PBEsol predicts that CuCdHgAs2O8 [P1] has a net magnetic moment of 0.08 μB per atom.
r2SCAN predicts that Ti3Mo2Co [P4/mmm] has a net magnetic moment of 0.04 μB per atom.
PBEsol+D3(BJ) predicts that orthorhombic CuGeO3 [Pmma] (remark: not the ground state) has a net magnetic moment of 0.12 μB per atom.
HSE06 gives Al3 Fe1 Ir2 [P4/mmm] a net magnetic moment of 0.01 μB per atom.
r2SCAN gives F6 Mn1 Pt1 [R-3] (+2% strain applied along the [11-20] axis) a net magnetic moment of 0.00 μB per atom.
PBEsol gives VNiC [P-62m] (on the lattice of TiNiC) a net magnetic moment of 0.08 μB per atom.
r2SCAN predicts that Co1 F6 Y1 [R-3] (fixed InCoF6 cell) has a net magnetic moment of 0.50 μB per atom.
HSE06 gives FeCo4 [I4/m] a net magnetic moment of 2.20 μB per atom. Experiment gives Fe0.2Co0.8 (alloy) a saturation moment per atom of 1.95 μB.
WC gives Fe1 Ni4 [Immm] ((100) biaxial strain, ε_∥ = +3%, ε_⊥ = 0) a net magnetic moment of 1.08 μB per atom. In the lab, unstrained Fe0.2Ni0.8 (alloy, Fm-3m) shows a saturation moment per atom of 1.06 μB (magnetization below 5 K).
r2SCAN predicts that Co3 Ni1 Rh2 [C2/m] (-1% strain applied along the [001] axis) has a net magnetic moment of 1.38 μB per atom.
LDA (VWN) gives Cu1 Ir2 Ru1 [Fm-3m] a net magnetic moment of 0.29 μB per atom.
PBEsol predicts that Ag1 Cu2 Ni1 [P2/m] has a net magnetic moment of 0.03 μB per atom.
LDA gives MnHgS2 [Pmc21] (remark: not the ground state) a net magnetic moment of 1.25 μB per atom.
r2SCAN gives Co1 Cu4 La2 Ni5 [Cmmm] a net magnetic moment of 0.19 μB per atom.
PBEsol predicts that Au2 Cr1 O2 [P-3m1] ((0001) in-plane biaxial strain of -0.5%) (remark: doubtful: the k-mesh, or the interpolation on it, may be too coarse) has a net magnetic moment of 0.54 μB per atom.
r2SCAN gives Cl3 Mn1 Na1 [R-3] ((11-20) in-plane biaxial strain of +1.5%) a net magnetic moment of 1.00 μB per atom.
HLE17 predicts that Ba2 La1 O6 Ru1 [R-3] (remark: not the ground state) has a net magnetic moment of 0.30 μB per atom.
HSEsol predicts that Ca1 F6 In1 V1 [P312] (-0.75% strain applied along the [0001] axis) has a net magnetic moment of 0.22 μB per atom.
LDA predicts that cubic BaFeO3 ((111) biaxial strain, ε_∥ = +2.4%, ε_⊥ = 0) has a net magnetic moment of 0.69 μB per atom. In the lab, unstrained BaFeO3 (cubic perovskite, Pm-3m) shows a saturation moment per atom of 0.7 μB (powder, in a saturating field, magnetisation).
LDA gives Fe1 Pt1 Si2 [P4/mmm] a net magnetic moment of 0.32 μB per atom.
r2SCAN predicts that Co1 Mn1 Ni4 [Pmm2] (20 GPa) has a net magnetic moment of 1.33 μB per atom.
HSE06 predicts that Au8 Cr1 [I4/mmm] has a net magnetic moment of 0.50 μB per atom.
SCAN gives Cl6 Mo1 Na1 [R-3] (uniaxial [0001] strain of +3%, laterally clamped) a net magnetic moment of 0.12 μB per atom.
SCAN predicts that Mn1 Sb2 [I4/mcm] has a net magnetic moment of 1.17 μB per atom.
TPSS predicts that Ba1 F6 Ni1 Zn1 [P312] has a net magnetic moment of 0.22 μB per atom.
HSE06 gives Co1 Fe2 [P-3m1] ((0001) in-plane biaxial strain of -1.5%) a net magnetic moment of 2.50 μB per atom.
HSE06 gives Mn6Al2GaSi3 [Immm] (remark: doubtful: it relaxed to a cell whose proportions differ from the given one's by over 8%) a net magnetic moment of 1.89 μB per atom.
SOGGA11 predicts that Ba2 O6 Ru1 Sr1 [I4/m] ((001) in-plane biaxial strain of -0.5%) (remark: not the ground state) has a net magnetic moment of 0.20 μB per atom.
r2SCAN+rVV10 gives Fe3 Pt6 Sc2 Zr1 [C2/m] a net magnetic moment of 0.64 μB per atom.
PBEsol predicts that C2 N3 Ta2 Ti3 [P3m1] (fixed Ta2Mo3C2N3 cell) has a net magnetic moment of 0.06 μB per atom.
MVS predicts that CsCl-type CoSi ((001) biaxial strain, ε_∥ = -2.25%, ε_⊥ = 0) has a net magnetic moment of 0.33 μB per atom.
r2SCAN predicts that CrCdAlF6 [P312] (on the lattice of CrCdInF6) has a net magnetic moment of 0.33 μB per atom.